Calculated properties

| crystal | symmetry | system | expt. | functional | average volume per atom [Å³ per atom] |
|---|---|---|---|---|---|
| orthorhombic MnLi2P4O12 | Pnma | - | volume 11.62 Å³/atom (296 K, diffraction) | r²SCAN+U | 11.7 |
| monoclinic GaCsSi3P4 | P21/m | - | - | vdW-DF-cx | 25.4 |
| hexagonal WLa3O6Cl3 | P63/m | - | volume 16.01 Å³/atom (295 K, diffraction) | DFT-r2SCAN | 16.2 |
| orthorhombic Zr7Cu2O16 | Fddd | - | - | DFT-r2SCAN | 11.3 |
| tetragonal Ru5W2GeB2 | P4/mbm | - | - | DFT-r2SCAN | 12.4 |
| orthorhombic CuLiO2 | Pmmn | - | - | r²SCAN+U+rVV10 | 9.3 |
| tetragonal YGeTe | P4/nmm | - | - | optB86b-vdW | 24.9 |
| orthorhombic Ni5Co6Lu5 | Imm2 | - | - | DFT-r2SCAN | 14.4 |
| tetragonal AlReGe | I4mm | - | - | DFT-r2SCAN | 14.2 |
| orthorhombic Al5Pt2Ir7Zr3Ba2 | Amm2 | - | - | DFT-r2SCAN | 18.3 |
| T′-praseodymium cuprate | - | - | volume 13.69 Å³/atom (diffraction) | r²SCAN+U+rVV10 | 13.9 |
| triclinic Ga3FeO6 | P-1 | - | - | r²SCAN+U | 10.7 |
| CaCo2Si2 | I4/mmm | no spin | - | DFT-r2SCAN | 14.8 |
| cubic PoO2 (polonium dioxide) | Fm-3m | - | volume 14.93 Å³/atom (diffraction) | r²SCAN+U | 13.5 |
| cubic KTeO3 | Fm-3m | - | - | r²SCAN+rVV10 | 13.4 |
| orthorhombic Bi5ZnTi2Cs | Cmmm | - | - | r²SCAN+rVV10 | 30.4 |
| K4Zn2OS3 | Cm | - | - | DFT-r2SCAN | 23.7 |
| rhombohedral Lu4Sr3O9 | R32 | - | - | DFT-r2SCAN | 15.3 |
| Co7Al | Fm-3m | - | - | DFT-r2SCAN | 11.1 |
| LiSb3O8 | Immm | - | LiSb3O8 (P21/c): volume 11.20 Å³/atom (diffraction) | DFT-HSE06 | 11.1 |
| orthorhombic AlCu2 | Cmcm | - | - | DFT-r2SCAN | 12.3 |
| monoclinic Hf26N35 | C2/m | - | - | DFT-r2SCAN | 13.3 |
| trigonal Co7Ge2 | P-3m1 | - | - | DFT-r2SCAN | 11.3 |
| tetragonal SrLiNaGeO4 | I-4 | - | - | DFT-HSE06 | 12.7 |